Calculated properties

KFe3SiO7 in Cm by r²SCAN => average volume per atom 13.6 A^3/atom
monoclinic bismuth vanadium tetraoxide in #9 by GGA-PBE => average volume per atom 16.6 A^3/atom; vs experimental value: BiVO4 (Pbcn): volume 13.51 Å³/atom (diffraction)
trigonal LiLuBeAs2 in #156 by r²SCAN => average volume per atom 17.9 A^3/atom
Sc2PtB in R-3m by r²SCAN => average volume per atom 17.1 A^3/atom
hexagonal CaNi5 in #191 by GGA-PBE => average volume per atom 13.8 A^3/atom
tetragonal Zr4NiCu in #97 by r²SCAN => average volume per atom 18.6 A^3/atom
trigonal ScHfMoReC4 in #156 by r²SCAN => average volume per atom 11.0 A^3/atom
orthorhombic CsMnFeS3 in #20 by GGA-PBE => average volume per atom 27.0 A^3/atom
Ag3S8 in R-3 by GGA-PBE => average volume per atom 21.3 A^3/atom
monoclinic Ra2LaTaO6 in #12 by HSE => average volume per atom 16.6 A^3/atom
triclinic H4POCl in #1 by r²SCAN+D4 => average volume per atom 13.4 A^3/atom
orthorhombic HfZrIr in #69 by r²SCAN => average volume per atom 20.1 A^3/atom
orthorhombic RbBa2Nb3O10 in #38 by r²SCAN => average volume per atom 15.3 A^3/atom
MgZn2P2 in Ibca by r²SCAN => average volume per atom 19.2 A^3/atom
orthorhombic Na3NbSe4 in #31 by GGA-PBE => average volume per atom 33.2 A^3/atom
triclinic cupric tungstate by r²SCAN+rVV10 => average volume per atom 10.9 A^3/atom; vs experimental value: volume 11.10 Å³/atom (diffraction)